Calculated properties

| crystal | symmetry | system | measured | functional | remark | result |
|---|---|---|---|---|---|---|
| In4P2AsSb | R3m | +1.6% biaxial strain in the (0001) plane | - | LAK | - | total energy per atom referenced to zero strain 5.075 meV atom⁻¹; ⟨σ∥⟩ (tension positive) 1.748 GPa |
| GaAuIn₂P₄ | Pmm2 | under biaxial strain of +2.4% in the (100) plane | - | PET-MAD-S 1.6 (machine-learned potential) | - | average volume per atom 23.6 A^3/atom |
| Mg2Cd2Te3Se | C2 | -1.5% biaxial strain in the (001) plane, other dimensions held | - | PW91 | - | hole effective mass (harmonic mean over directions) 0.305 m0 |
| ZrSSe | - | two-dimensional crystal | - | DFT-LDA | doubtful: it includes the strain energy of another functional's geometry | heat of formation -1.46 eV/atom |
| ordered W₀.₅Mo₀.₅O₂ | P6̄m2 | -0.5% uniaxial deformation along [11̄00] | - | PET-MAD-S 1.6+D3(BJ) (machine-learned potential) | without LO-TO splitting | top zone-centre optical mode 785 cm-1 |
| ZnHgSiSe₄ | I4̄ | - | - | DFT (PBE) | - | second-order elastic constant C13 26.70 GPa; second-order elastic constant C33 46.21 GPa; second-order elastic constant C44 24.54 GPa |
| tetragonal rutile SnO₂ | - | -1.5% uniaxial deformation along [100] | SnO2 (P42/mnm): band gap 3.5 eV (n-type electrode) | HSE06 hybrid DFT | - | theoretical band-gap energy 2.88 eV |
| TaHfCSi | R3m | - | - | r2SCAN meta-GGA | - | average volume per atom 14.7 A^3/atom |
| SiO₂ | P6₂22 | - | SiO2 (amorphous): electron mass 0.5 m_e (film, tunnelling effective mass, thermally grown thin oxide, Fowler-Nordheim tunnelling) | DFT-LDA | - | average electron effective mass 0.53 m0 |
| FeMo₂B₂ | Pmc2₁ | - | - | DFT (PBE) | - | largest local spin magnetic moment μ_spin 1.810 μ_B |
| HfSSe | - | two-dimensional crystal | - | DFT-LDA | - | theoretical min. direct gap 1.453 eV |
| ordered Ga₀.₇₅Al₀.₂₅N | Pm | under biaxial strain of +2% in the (001) plane | - | PET-OMat-S (machine-learned potential) | - | total energy per atom referenced to zero strain 10.45 meV atom⁻¹; ⟨σ∥⟩ (tension positive) 7.147 GPa |
| GeSi₂N₄ | Cc | under biaxial strain of +0.5% in the (010) plane | - | GFN1-xTB (tight binding) | - | theoretical band-gap energy 3.47 eV |
| ordered Ge₁.₅Si₁.₅N₄ | Cc | -1.5% (100) biaxial strain, out-of-plane dimension fixed | - | PET-OMAD-S (machine-learned potential) | - | total energy per atom referenced to zero strain 7.582 meV atom⁻¹; ⟨σ∥⟩ (tension positive) -7.226 GPa |
| ordered BiIn₀.₅Ga₀.₅O₃ | P6̄m2 | lattice fixed to that of Y₂InGaO₆ | - | DFT (PBEsol) | - | average nearest-neighbor distance ⟨dNN⟩ 2.033 Å; average distance from the Bi site to its 6 nearest neighbors 2.312 Å |
| rock-salt PbTe | Fm-3m | - | volume 33.90 Å³/atom (diffraction) | SevenNet-l3i5 (machine-learned potential) | - | average volume per atom 35.4 A^3/atom |
| SnSb₂O₆ | R3 | +1% uniaxial deformation along [112̄0] | - | PBE+D3(BJ) | - | length of lattice vector c 14.74 Å; ρ 5.626 g/cc; average nearest-neighbor distance ⟨dNN⟩ 2.044 Å; shortest Sn–X distance (X in the first shell) 2.057 Å; maximum first-shell bond length around tin 2.217 Å; ⟨ε⊥⟩ -0.432 % |
| ordered Ta₀.₅Nb₀.₅P | P6̄m2 | - | - | PET-OMat-S (machine-learned potential) | doubtful: it relaxed to a cell whose proportions differ from the given one's by over 8% | average volume per atom 16.5 A^3/atom |
| AuPb4 | Ccce | +5.4% shear strain between [100] and [001] | - | r2SCAN meta-GGA | - | density of states within about 0.2 eV of the Fermi energy 0.466 states/eV per atom |
| Al₃CuHf₂ | Cm | -3% (001) biaxial strain, out-of-plane dimension fixed | - | DFT (PBEsol) | doubtful | total energy per atom referenced to zero strain 31.92 meV atom⁻¹ |
| ZrI₄ | P4̄3m | - | - | GW (G0W0 from PBE) | - | theoretical min. direct gap 4.671 eV |
| willemite-II Si₃N₄ | - | - | Si3N4 (β, P63): formation enthalpy -852 kJ/mol | DFT-LDA | doubtful: it includes the strain energy of another functional's geometry | heat of formation -1.42 eV/atom |
| ScInCu₂O₄ | P2/m | - | - | DFT (PBEsol) | without LO-TO splitting | top zone-centre optical mode 671 cm-1 |
| Ge₂SeCTe₅ | P3m1 | - | - | rev-vdW-DF2 | doubtful | density of states within about 0.2 eV of the Fermi energy 0.234 states/eV per atom |
| RuHfN₂ | P6̄m2 | - | - | SevenNet-0 (machine-learned potential) | - | average volume per atom 11.1 A^3/atom |
| EuSrVO4 | I4mm | +1% uniaxial strain along [100] | - | PET-OMat-S (machine-learned potential) | - | total energy per atom referenced to zero strain 0.371 meV atom⁻¹; tension-positive uniaxial stress 0.744 GPa |
| Cd | I4/mmm | - | Cd (P63/mmc): band gap 0 eV (a metal, no gap) | DFT (PBE) | - | theoretical band-gap energy 0.00 eV |
| CdCa₅O₆ | Cm | +0.75% uniaxial deformation along [100] | - | DFT-LDA | - | theoretical band-gap energy 2.32 eV |
| TaZr | P3̄m1 | - | - | optB86b-vdW | - | average volume per atom 20.2 A^3/atom |
| MnO | P4₂/mmc | - | MnO (antiferromagnetic, rhombohedrally distorted rocksalt, Fm-3m): highest zone-centre phonon 292 cm⁻¹ (single crystal, 5 K, far-infrared reflectivity) | DFT (PBEsol) | not the ground state; without LO-TO splitting | top zone-centre optical mode 628 cm-1 |
| YAlGaN3 | P3m1 | on the lattice of YScGaN3 | - | DFT (PBE) | - | hole effective mass (harmonic mean over directions) 0.490 m0 |
| B2 RhFe | Pm3̄m | - | volume 13.41 Å³/atom (diffraction) | optB88-vdW | - | average volume per atom 13.5 A^3/atom |